DFT results

Task: estimate the r²SCAN result for ordered SnS0.6Se0.4 (C2/m) (on the lattice of Pb5S3Se2).
Answer: computed band-gap energy 0.00 eV
In experiments on SnS0.6Se0.4 (alloy, Pnma), the band gap is 1.13 eV (nanostructure, diffuse reflectance).

Q: What does HSE06 give for 15R-zinc sulphide (+4.5% biaxial strain in the (0001) plane) (remark: doubtful: a label or description may not fit the structure that was computed)?
A: The computed band-gap energy is 3.00 eV.
When unstrained ZnS (sphalerite, F-43m) is measured, the band gap is 3.6 eV.

Task: estimate the HSE06 result for IrBaGe3 (Fmm2).
Answer: computed band-gap energy 0.00 eV

Q: What does GGA-PBEsol give for ordered PbSe0.8Te0.2 (R-3m) (at 8 GPa)?
A: The computed band-gap energy is 0.00 eV.

Task: estimate the HSE06 result for Ba2SrIn (P4/mmm).
Answer: computed band-gap energy 0.00 eV

Q: What does GGA-PBEsol give for ordered In0.5Al0.5MoO4 (P-3m1) (+0.5% biaxial strain in the (0001) plane)?
A: The computed band-gap energy is 3.15 eV.

Q: What does HSE06 give for ZrCu2Te3 (C2/m)?
A: The computed band-gap energy is 0.48 eV.

Task: estimate the HISS result for zinc-blende CdS (F-43m) (-1% uniaxial strain along [001]).
Answer: computed band-gap energy 2.54 eV
In experiments on unstrained CdS (F-43m), the band gap is 2.5 eV.

Q: What does GGA-PBEsol give for Pt2W (I4/mmm)?
A: The computed band-gap energy is 0.00 eV.

Task: estimate the HSE06 result for CdGeAs2 (cadmium germanium arsenide) (P-4m2).
Answer: computed band-gap energy 0.00 eV
Experimentally, CdGeAs2 (I-42d) has a band gap of 0.53 eV.

Task: estimate the HSE06 result for CuLaSi (P63/mmc).
Answer: computed band-gap energy 0.00 eV

Task: estimate the HSE06 result for InZnZrHf (I4/mmm) (at 5 GPa).
Answer: computed band-gap energy 0.00 eV

Task: estimate the GW (G₀W₀@HSE06) result for Zr3SSe5 (P3m1) (at 4 GPa).
Answer: computed band-gap energy 0.70 eV

Q: What does HSE06 give for Mg5HgO6 (C2/m)?
A: The computed band-gap energy is 3.06 eV.

Task: estimate the HSE06 result for ordered Ba2Sb0.5As0.5 (P4/mmm).
Answer: computed band-gap energy 0.00 eV

Task: estimate the PBE0 result for AlIn5P4Sb2 (P3m1) (remark: doubtful: the run may have ended in a false, metastable or unconverged electronic or spin state).
Answer: computed band-gap energy 0.40 eV

Task: estimate the GGA-PBEsol result for Zr3LuN4 (Cmmm).
Answer: computed band-gap energy 0.00 eV

Task: estimate the vdW-DF3-opt2 result for ordered Mg0.4Cd0.4Hg0.2Se (Imm2).
Answer: computed band-gap energy 0.80 eV

Q: What does HSEsol+SOC give for CuBiOTe (P4/nmm) (-0.75% uniaxial strain along [100])?
A: The computed band-gap energy is 0.26 eV.
As measured, unstrained CuBiOTe (P4/nmm) has a band gap of 0.4 eV (approximate value).

Task: estimate the HSE06 result for ordered Cd0.125Hg0.125Zn0.75Se (P3m1) (on the lattice of CdHgZn6S8).
Answer: computed band-gap energy 1.58 eV

Task: estimate the r²SCAN result for CuScSrTe3 (Cmcm) (on the lattice of BaScCuTe3).
Answer: computed band-gap energy 0.62 eV

Q: What does HSE06 give for In2B2AsP3 (Pm)?
A: The computed band-gap energy is 0.63 eV.

Q: What does GGA-PBEsol give for Zn6S3Se2Te (R3m)?
A: The computed band-gap energy is 0.25 eV.

Q: What does HSE06 give for PdAu4La (F-43m)?
A: The computed band-gap energy is 0.00 eV.

Task: estimate the HSE06 result for WCo3Al2 (P4/mmm).
Answer: computed band-gap energy 0.00 eV

Task: estimate the LDA result for chalcopyrite CuAlS2 (I-42d) (-3% biaxial strain in the (110) plane) (remark: doubtful: the result may owe much to the strain of another method's geometry).
Answer: computed band-gap energy 1.71 eV
Experimentally, unstrained CuAlS2 (I-42d) has a band gap of 3.4 eV.

Q: What does GW (G₀W₀@r2SCAN) give for AuCN (R3m)?
A: The computed band-gap energy is 5.57 eV.

Task: estimate the HSE06 result for ordered Hf0.5Zr0.5O2 (Pmmn) (+2.25% shear strain between [010] and [100]).
Answer: computed band-gap energy 5.85 eV

Task: estimate the r2SCAN+D3(BJ) result for HfCl2IBr (Pc).
Answer: computed band-gap energy 3.01 eV

Q: What does HSE06 give for CdPbSnO2Cl2 (Cm)?
A: The computed band-gap energy is 2.90 eV.

Task: estimate the GGA-PBEsol result for ScBiS3 (P21/m) (on the lattice of BiInS3).
Answer: computed band-gap energy 1.54 eV

Q: What does GGA-PBEsol give for Cs2VI3F (Immm)?
A: The computed band-gap energy is 0.00 eV.